Calculated properties

r2SCAN gives the hexagonal ZrNiGe(10-10) surface (P6<sub>3</sub>mc) (14.1 Å slab) a computed electronic band gap of 0.00 eV.
HSEsol gives the (001) surface of Pb2SSe (I41/amd) (9.0 Å film) a computed electronic band gap of 1.11 eV. In experiments on bulk PbS0.5Se0.5 (alloy, Fm-3m), the band gap is 0.33 eV (300 K).
r²SCAN+SOC gives the tetragonal Ti<sub>4</sub>CuBi<sub>2</sub>(101) surface (I4/mcm) (10.9 Å slab) a computed electronic band gap of 0.00 eV.
BEEF-vdW predicts that a sheet of HfTi2VSe8 (P2/m) (2 layers) has a computed electronic band gap of 0.00 eV.
PBEsol predicts that Mg2Pt5P2 (P4/mmm) has a computed electronic band gap of 0.00 eV.
WC predicts that the (010) surface of wolframite-type MgMoO4 (P2/c) (11.4 Å film) has a computed electronic band gap of 2.84 eV. Measurements on MgMoO4 (C2/m) find an optical gap of 4.97 eV (the energy at which the edge's Urbach tails converge, from 100 to 500 K, by optical absorption, on a single crystal).
r2SCAN gives the (11-20) surface of IrCo (P-6m2) (5.3 Å film) a computed electronic band gap of 0.00 eV.
HSE06 predicts that a thin film exposing the (100) face of PdZrSb<sub>2</sub> (roughly 8 angstroms thick, using the ordered phase's crystallographic axes, outermost antimony atoms replaced by arsenic) has a computed electronic band gap of 0.00 eV.
r²SCAN+D3(BJ)-ATM predicts that the (100) surface of Ti2Nb5Mo (I4/mmm) (9.1 Å film) has a computed electronic band gap of 0.00 eV.
HSE06 gives a (001) film of Sc3BiTe2 (about 12 Å thick (on the ordered crystal's own axes), with S for the outermost Te) a computed electronic band gap of 0.00 eV.
LDA predicts that the rhombohedral In<sub>3</sub>Te(11-20) surface (R-3m) (6.2 Å slab) has a computed electronic band gap of 0.00 eV.
PBEsol predicts that the (100) surface of PtPd6Au2 (C2/m) (4.2 Å film) has a computed electronic band gap of 0.00 eV.
HSE06 gives L21 Zr<sub>2</sub>TiAl a computed electronic band gap of 0.00 eV.
WC predicts that the tetragonal Y<sub>2</sub>Zn<sub>2</sub>Al(100) surface (P4/mbm) (13.8 Å slab) has a computed electronic band gap of 0.00 eV.
LDA predicts that Hf2SiGe (P4/mmm) has a computed electronic band gap of 0.00 eV.
HSE06 predicts that rhombohedral Hf<sub>2</sub>TiNbN<sub>4</sub> (R3m) has a computed electronic band gap of 0.00 eV.
HISS gives inverse perovskite Ba<sub>3</sub>GeO (Pnma) a computed electronic band gap of 0.72 eV. In the lab, it shows a band gap of 0.58 eV (orthorhombic inverse perovskite, ceramic, 300 K, diffuse reflectance).
HSE06 predicts that the triclinic Ni<sub>8</sub>SnAs<sub>2</sub>(100) surface (P-1) (4.1 Å slab) has a computed electronic band gap of 0.00 eV.
PBEsol+DMFT gives cubic V<sub>4</sub>CuTe<sub>8</sub> (F-43m) a computed electronic band gap of 0.00 eV.
HISS gives Hf2TaMoSi2 (Pmc21) a computed electronic band gap of 0.00 eV.
r²SCAN+rVV10 gives the orthorhombic Ca<sub>2</sub>Ni(100) surface (Cmcm) (8.3 Å slab) a computed electronic band gap of 0.00 eV.
HSE06 predicts that the hexagonal EuHg<sub>3</sub>(0001) surface (P6<sub>3</sub>/mmc) (10.1 Å slab) (remark: not the ground state) has a computed electronic band gap of 0.00 eV.
LDA predicts that the monoclinic Bi<sub>2</sub>InS<sub>4</sub>I(010) surface (C2/m) (9.8 Å slab) has a computed electronic band gap of 1.43 eV.
HSE06 predicts that the tetragonal YAuO(100) surface (P4/nmm) (5.7 Å slab) has a computed electronic band gap of 0.89 eV.
PBEsol0 predicts that ZnSiO3 (Ibam) (remark: doubtful: the cells may differ in a second way, such as a distortion that only some of them made, so their differences needn't come from the stated change) has a computed electronic band gap of 6.05 eV.
HISS gives monoclinic TaSn<sub>3</sub>S<sub>4</sub>Se<sub>4</sub> (Pm) a computed electronic band gap of 0.00 eV.
r2SCAN predicts that Au6Cu7 (R-3m) has a computed electronic band gap of 0.00 eV.
PBEsol+DMFT gives monoclinic PtNi<sub>2</sub>Cu<sub>3</sub> (Pm) a computed electronic band gap of 0.00 eV.
PBEsol predicts that cubic Mn<sub>2</sub>ZnGa (Fm-3m) has a computed electronic band gap of 0.00 eV.
HSE06 gives the tetragonal NbNi<sub>2</sub>Si<sub>2</sub>(100) surface (I4/mmm) (3.6 Å slab) a computed electronic band gap of 0.00 eV.
HSE06 gives the tetragonal BaAgSF(100) surface (P4/nmm) (12.6 Å slab) a computed electronic band gap of 2.37 eV.
HSE12 gives the alpha-cristobalite beryllium difluoride(001) surface (P4<sub>1</sub>2<sub>1</sub>2) (9.9 Å slab) a computed electronic band gap of 9.59 eV.